Computed values

With MACE-MPA-0 (machine-learned potential), we obtain for delta-WN (space group P-6m2, No. 187) a ΔE relative to the NiAs-type structure of -38.51 meV/atom.

With GGA-PBE, we obtain for orthorhombic Mg5SSe3Te (space group Imm2, No. 44) (remark: doubtful) a harmonic average of the effective mass of holes over crystal directions of 0.714 m₀.

With r²SCAN, we obtain for orthorhombic WTiN2 (space group Pmm2, No. 25) (remark: doubtful: differences from other cells or methods may come from unequal k-meshes, smearings or other settings) a lowest optical phonon frequency at Γ (imaginary shown as negative) of 244.5 cm⁻¹.

With GGA-PBE, we obtain for triclinic Al2GaBN4 (space group P1, No. 1) (remark: doubtful: the cells may differ in a second way, such as a distortion that only some of them made, so their differences needn't come from the stated change) a conduction-band effective mass of 0.45 m₀.

With GW (G₀W₀@PBE), we obtain for tetragonal ZrO2 (space group P42/nmc, No. 137) (uniaxial strain ε = -3% along [001]) a calculated lowest direct bandgap of 5.235 eV. In experiments on ZrO2 (tetragonal, P42/nmc), the smallest direct gap is 5.87 eV (film, nanostructure, 5 nm layers in Al2O3 nanolaminate, Al2O3 absorption subtracted, optical transmission and reflection).

With r²SCAN, we obtain for orthorhombic NiReP (space group Pnma, No. 62) (at the lattice parameters of MnNiP) an average DOS within approximately ±0.4 eV of the Fermi level of 0.630 states/eV per atom.

Calculations on PtRu6CuAl8 (space group Pmmm) with SevenNet-l3i5 (machine-learned potential) (remark: without LO-TO splitting) yield a highest optical phonon frequency at Γ of 384 cm⁻¹.

Calculations on rhombohedral Zn3CdS2Se2 (space group R3m, No. 160) ((11-20) biaxial strain, ε = +2.4%) with rVV10 yield a calculated lowest direct bandgap of 0.741 eV.

With r²SCAN, we obtain for ZrTi2Nb2N5 (space group R3m) (-2.4% uniaxial strain along [0001]) a cell length a of 3.115 Å, a c lattice constant of 37.30 Å, a density ρ of 7.038 g/cm3, a mean nearest-neighbour (NN) spacing of 2.174 Å, a shortest Zr nearest-neighbour distance of 2.245 Å and a longest Zr–X distance (X = first-shell neighbor) of 2.246 Å.

Calculations on orthorhombic ZrHfSr2O6 (space group Pmm2, No. 25) (pressurized to 6 GPa) with GGA-PBEsol yield a cell length a of 4.061 Å, a lattice constant b of 8.130 Å, a c lattice constant of 4.087 Å, a density ρ of 6.656 g/cm3, a mean nearest-neighbour (NN) spacing of 2.153 Å and a shortest O nearest-neighbour distance of 1.997 Å.

With PET-MAD-S 1.6 (machine-learned potential), we obtain for LiNbO3 (space group P4mm) an atomic volume of 12.6 Å^3/atom. As measured, LiNbO3 (R3c) has a volume of 10.61 Å³/atom (293 K, diffraction).

With LDA, we obtain for WCl6 (space group Im-3m) (+0.5% biaxial strain in the (001) plane) an atomic volume of 31.5 Å^3/atom. In experiments on unstrained WCl6 (R-3), the volume is 25.50 Å³/atom (diffraction).

With CHGNet 0.3.0 (machine-learned potential), we obtain for CoVO4 (space group Cmmm) a bulk modulus of 63 GPa.

With GGA-PBE, we obtain for tetragonal CoFeMnSi (space group I-4, No. 82) a magnetic moment of 1.48 μ_B/atom. Measurements on CoFeMnSi (quaternary Heusler, Y-type (LiMgPdSn), F-43m) find a saturation moment per atom of 0.925 μB.

With PBE+D3(BJ), we obtain for Zr2S3Se (space group P-3m1) (remark: doubtful) an average DOS within approximately ±0.4 eV of the Fermi level of 0.245 states/eV per atom.

With PBE+U, we obtain for tetragonal Zn4Ni2Na2O7 (space group P42/mnm, No. 136) a calculated band gap on the k-point mesh, which may exceed the true gap (0 if below 0.1 eV) of 1.03 eV.

Calculations on Pt3Ni3GeSi2 (space group Pm) with GGA-PBEsol yield a calculated bandgap energy of 0.00 eV.

With HSE, we obtain for cubic CeOS (space group F-43m, No. 216) a calculated lowest direct bandgap of 2.532 eV.

With GGA-PBE, we obtain for tetragonal Ni2LaSi2 (space group I4/mmm, No. 139) an average DOS within approximately ±0.2 eV of the Fermi level of 0.762 states/eV per atom.

Calculations on monoclinic Bi2NaRbO4 (space group C2, No. 5) with HSE06@PBE yield a calculated lowest direct bandgap of 3.181 eV.

Calculations on orthorhombic Cs4HFBr2 (space group Cmmm, No. 65) with SevenNet-0 (machine-learned potential) yield a lowest optical phonon frequency at Γ (imaginary shown as negative) of -120.5 cm⁻¹.

Calculations on orthorhombic Ta2O5 (space group Pmm2, No. 25) ((001) biaxial strain, ε = +2.4%) with PBE0@PBE yield a calculated lowest direct bandgap of 4.905 eV. Measurements on unstrained Ta2O5 (Amm2) find a band gap of 4.0 eV (powder, diffuse reflectance).

With SevenNet-0+D3(BJ) (machine-learned potential), we obtain for 39R-SiC an atomic volume of 10.3 Å^3/atom. When SiC (P3m1) is measured, the volume is 10.34 Å³/atom (diffraction).

With SevenNet-0 (machine-learned potential), we obtain for cubic GaIn3Sb4 (space group P-43m, No. 215) a Vickers hardness (empirical model) of 1.887 GPa, a polycrystalline longitudinal sound velocity of 3.151 km s⁻¹, a v_t (polycrystal) of 1.527 km s⁻¹ and a Debye temperature derived from elastic moduli of 156.3 K.

With Stillinger-Weber (force field), we obtain for rhombohedral Zn2SeTe (space group R3m, No. 160) a bulk modulus of 78 GPa.

With GGA-PBEsol, we obtain for alpha-InCuSe2 ((100) biaxial strain, ε = +1.6%) an E_strained − E_unstrained of 2.133 meV/atom and an average in-plane stress (σ_xx + σ_yy)/2 (tensile > 0) of 0.957 GPa.

Calculations on beta-AlLi with GGA-PBEsol (remark: doubtful) yield an atomic volume of 15.8 Å^3/atom.

With GGA-PBE, we obtain for rhombohedral GaScN2 (space group R-3m, No. 166) (uniaxial strain ε = +1.5% along [0001]) an atomic volume of 10.8 Å^3/atom.

Calculations on antiferrodistortive TiSrO3 ((001) biaxial strain, ε = -1%) with MACE-MPA-0+D3(BJ) (machine-learned potential) (remark: without LO-TO splitting) yield a highest optical phonon frequency at Γ of 837 cm⁻¹. In the lab, unstrained TiSrO3 (cubic perovskite, Pm-3m) shows a highest zone-centre phonon of 546.1 cm⁻¹ (single crystal, 300 K, FTIR reflectivity).

With GGA-PBEsol, we obtain for trigonal AlGaN2 (space group P3m1, No. 156) a G_H of 113.0 GPa, a VRH Young's modulus of 284.4 GPa, an elastic constant C11 of 363.3 GPa, an elastic constant C12 of 132.7 GPa and an elastic constant C13 of 97.58 GPa.

With GGA-PBEsol, we obtain for tetragonal RuScLa2O6 (space group P4/mmm, No. 123) (remark: doubtful) a spin polarization around the Fermi energy of -22.61 % and a highest spin moment of any atom of 0.515 μ_B.

With GGA-PBEsol, we obtain for rhombohedral ZrHfC2 (space group R-3m, No. 166) ((0001) biaxial strain, ε = -1%) a lowest optical phonon frequency at Γ (imaginary shown as negative) of 168.3 cm⁻¹.